Formula & Space group & Case & Functional & Remark & Result & lab value \\
\hline
Ba4Mg3Cd & P4/mmm & - & r2SCAN meta-GGA & - & atomic volume 40.8 Å³/atom & - \\
Ba$_2$Pd$_2$Al & Fdd2 & - & rev-vdW-DF2 & - & atomic volume 27.2 Å³/atom & - \\
Mg2ZrPbO6 & R3 & - & TPSS & - & formation energy per atom -2.44 eV atom⁻¹ & - \\
zinc-blende SiSn & - & -0.75% isotropic strain within the (111) plane & evGW0@r2SCAN & - & calculated bandgap energy 1.03 eV & - \\
ZrGaAl$_2$ & P4/mmm & - & r2SCAN+rVV10 & doubtful: it includes the strain energy of another functional's geometry & formation energy per atom -0.50 eV atom⁻¹ & - \\
Pd6NiBi & P4/mmm & - & PET-OMat-S (machine-learned potential) & without LO-TO splitting & highest optical phonon frequency at Γ 200 1/cm & - \\
Y$_3$RuTl$_3$Ge$_2$ & P-62m & - & r2SCAN meta-GGA & - & atomic volume 22.8 Å³/atom & - \\
C$_{20}$H$_{16}$Br$_4$FeS$_8$Se$_8$ & P-1 & -1.6% isotropic strain within the (010) plane & DFT-LDA & - & density of states within about 0.4 eV of the Fermi energy 0.117 states/eV per atom; spin polarization around the Fermi energy -40.93 %; highest spin moment of any atom 3.486 μB & - \\
YAuTe$_2$ & P-3m1 & - & PET-OMat-S+D3(BJ) (machine-learned potential) & without LO-TO splitting & highest optical phonon frequency at Γ 165 1/cm & - \\
Y$_4$Zn$_3$In & R-3m & (11-20) in-plane biaxial strain of +2%, no out-of-plane cell relaxation & r2SCAN meta-GGA & - & density of states within about 0.2 eV of the Fermi energy 0.758 states/eV per atom; ΔE vs. the undeformed cell 8.339 meV atom⁻¹; average in-plane normal stress (+ tensile, − compressive) 2.837 GPa & - \\
LiBi2NbO6 & R3 & - & BEEF-vdW & - & formation energy per atom -1.94 eV atom⁻¹ & - \\
Ti$_2$Ir$_7$ & Fmmm & - & SevenNet-l3i5 (machine-learned potential) & without LO-TO splitting & highest optical phonon frequency at Γ 224 1/cm & - \\
Co$_5$NiSe$_8$ & F-43m & - & DFT (PBEsol) & - & atomic volume 16.3 Å³/atom & - \\
Sn$_4$SSe$_3$ & C2/m & - & r2SCAN meta-GGA & - & formation energy per atom -0.40 eV atom⁻¹ & - \\
C16H11BrO & P1 & - & HSE06+D3 & - & calculated bandgap energy 3.17 eV & - \\
La$_2$CI$_2$ & P-3m1 & - & SevenNet-l3i5+D3(BJ) (machine-learned potential) & without LO-TO splitting & highest optical phonon frequency at Γ 343 1/cm & - \\
Ti$_8$Fe$_6$CoIr & I4/mmm & - & r2SCAN meta-GGA & doubtful & net magnetization 0.13 Bohr magnetons per atom & - \\
SrPbMgH$_6$ & P3m1 & applied [0001]–[1-100] shear of +3.6% & DFT (PBEsol) & - & median photon energy of the optical transitions 4.014 eV; ΔE vs. the undeformed cell 1.548 meV atom⁻¹; τ 1.189 GPa & - \\
TiTaFeIr & F-43m & - & r2SCAN meta-GGA & - & C12 176.3 GPa; C44 84.27 GPa; highest spin moment of any atom 2.079 μB; isotropic Poisson ratio (VRH) 0.343; v$_L$ (polycrystal) 4.954 km/s; v$_t$ (polycrystal) 2.420 km/s & - \\
Nb$_3$Co$_8$Ni & P3m1 & at a pressure of 12 GPa & r2SCAN meta-GGA & - & density of states within about 0.4 eV of the Fermi energy 1.085 states/eV per atom; spin polarization around the Fermi energy -30.53 %; highest spin moment of any atom 1.408 μB & - \\
Hf$_2$TiPd$_4$As$_4$ & Pm & - & PET-OMAD-S (machine-learned potential) & - & bulk modulus B 136 GPa & - \\
CdTlN3O6 & R3 & - & vdW-DF-cx & - & calculated E$_g$^dir 2.117 eV & - \\
Cu2CdSnS2Se2 & P1 & P1 order with 50% unlike pairs & r2SCAN meta-GGA & - & formation energy per atom -0.47 eV atom⁻¹ & - \\
Rh$_2$Cu$_7$ & Fmmm & - & r2SCAN meta-GGA & - & formation energy per atom 0.03 eV atom⁻¹ & - \\
Zr2VSi2 & P4/mbm & - & PBEsol+DMFT & - & maximum long-time d-shell magnetic moment in the paramagnetic phase 0.521 μB; largest unscreened (instantaneous) d-shell local moment 1.983 μB; effective mass enhancement 1.304 & - \\
LaRh$_2$Si$_2$ & I4/mmm & - & DFT (PBEsol) & - & atomic volume 17.2 Å³/atom & - \\
Sc$_4$Te$_3$Se & Cmmm & +1.2% [100] uniaxial strain & r2SCAN meta-GGA & - & atomic volume 24.4 Å³/atom & - \\
Co$_9$AgCu$_2$ & P-1 & (001) in-plane biaxial strain of -1.5%, no out-of-plane cell relaxation & DFT (PBEsol) & - & net magnetization 1.22 Bohr magnetons per atom & - \\
Co2MnGa & Pm-3m & - & SOGGA & doubtful: it includes the strain energy of another functional's geometry & formation energy per atom -0.19 eV atom⁻¹ & Co2MnGa (Fm-3m): formation enthalpy -120 kJ/mol (powder, 298 K, high-temperature direct synthesis calorimetry) \\
Ag$_2$MnSO$_6$ & R3 & - & r2SCAN meta-GGA & - & m$_e$* 0.61 m_e & - \\
Al$_3$MoRu$_2$ & P4/mmm & - & DFT (PBEsol) & - & formation energy per atom -0.45 eV atom⁻¹ & - \\
Sr$_2$HfTiO$_6$ & I4/m & applied [001]–[110] shear of +1.5% & r2SCAN meta-GGA & doubtful & hole effective mass (harmonic mean over directions) 1.772 m_e & - \\